Computed values

* Mn3SnC (Pm-3m), -2.4% biaxial strain in the (111) plane: MACE-MPA-0 (machine-learned potential) volume 12.0 Å³/atom
* trigonal ZnMnS₂ (No. 164): optB88-vdW (remark: not the ground state) volume 17.3 Å³/atom
* hexagonal Ni₄FeLa (No. 187), +1.5% biaxial strain in the (0001) plane: MACE-MPA-0 (machine-learned potential) volume 15.0 Å³/atom
* monoclinic Pb₈S₇Se (No. 10), -0.75% biaxial strain in the (001) plane: MACE-MPA-0 (machine-learned potential) volume 27.4 Å³/atom
* Cd3PSb (Pmm2), -0.5% biaxial strain in the (001) plane: PET-OMat-S (machine-learned potential) volume 27.9 Å³/atom
* cubic CoMo₂ (No. 225): DFT (LDA) volume 14.9 Å³/atom
* In2NP (Pmc21), +1% uniaxial strain along [100]: DFT-PBEsol volume 20.0 Å³/atom
* trigonal MoHfN₂ (No. 164), -1.6% biaxial strain in the (11-20) plane: DFT-PBE volume 10.8 Å³/atom
* Zr4HfO10 (Immm), at 12 GPa: DFT-PBEsol volume 10.3 Å³/atom
* rhombohedral IrCo₃Si₄ (No. 146): DFT-PBEsol volume 11.3 Å³/atom
* orthorhombic CoPdCsF₅ (No. 74): PBE+U volume 17.3 Å³/atom
* tetragonal V₂HfH₄ (No. 88), -1% biaxial strain in the (001) plane: DFT-PBE volume 8.1 Å³/atom
* MnP-type PdSi (Pnma): DFT-PBE volume 15.0 Å³/atom; vs lab value: volume = 14.51 Å³/atom (diffraction)
* cubic SrLi₂ (No. 227): DFT-PBEsol volume 31.3 Å³/atom
* orthorhombic V₂PtO₆ (No. 65): PBE+U volume 24.4 Å³/atom
* VSe (Cmcm): MACE-MPA-0 (machine-learned potential) (remark: doubtful: it relaxed to a cell whose proportions differ from the given one's by over 8%) volume 17.9 Å³/atom; vs lab value: VSe (P63/mmc): volume = 16.59 Å³/atom (diffraction)
* monoclinic Al₃CuTi₂ (No. 8): MACE-MPA-0 (machine-learned potential) volume 15.3 Å³/atom
* tetragonal MnTl₂NaO₃ (No. 136): PBE+U volume 18.8 Å³/atom
* Fe4Co3Ni (Pmm2), +2% biaxial strain in the (010) plane: SevenNet-l3i5 (machine-learned potential) volume 11.5 Å³/atom
* orthorhombic AlH₃ (No. 58): vdW-DF volume 10.1 Å³/atom; vs lab value: volume = 9.52 Å³/atom (293 K, diffraction)
* In2GaSb3 (Pm), -3% uniaxial strain along [001]: DFT-PBE volume 33.8 Å³/atom
* tetragonal SrLi₂GeS₄ (No. 121), -0.8% biaxial strain in the (001) plane: PBE+D3 volume 20.9 Å³/atom; vs lab value: unstrained SrLi2GeS4 (I-42m): volume = 20.73 Å³/atom (293 K, diffraction)
* rhombohedral CrCuS₂ (No. 166), -3% uniaxial strain along [0001]: DFT-PBEsol volume 17.6 Å³/atom; vs lab value: unstrained CrCuS2 (R3m): volume = 16.35 Å³/atom (diffraction)
* Sn2SSe (Amm2), -2% biaxial strain in the (001) plane: DFT (LDA) volume 22.9 Å³/atom
* monoclinic Ag₂CO₃ (No. 15): DFT-PBE volume 15.2 Å³/atom; vs lab value: Ag2CO3 (P21/m): volume = 12.57 Å³/atom (diffraction)
* tetragonal WMoO₆ (No. 99), -3.6% uniaxial strain along [110]: PET-OMat-S (machine-learned potential) volume 14.1 Å³/atom
* orthorhombic TaFeO₄ (No. 65): DFT-r2SCAN (remark: not the ground state) volume 11.2 Å³/atom
* cubic AgP₃ (No. 221): DFT-PBE volume 16.3 Å³/atom
* orthorhombic NbFeBa₂O₆ (No. 38): DFT-PBE volume 13.9 Å³/atom
* orthorhombic SnInAg₆ (No. 25): DFT-r2SCAN volume 19.2 Å³/atom
* orthorhombic Ti₂ZrBa₃O₉ (No. 25): rigid-ion Morse (force field) (remark: doubtful) volume 13.5 Å³/atom
* cubic WLi₂O₄ (No. 227), +1.2% biaxial strain in the (001) plane: DFT-PBEsol volume 10.9 Å³/atom; vs lab value: unstrained WLi2O4 (C2/c): volume = 10.36 Å³/atom (diffraction)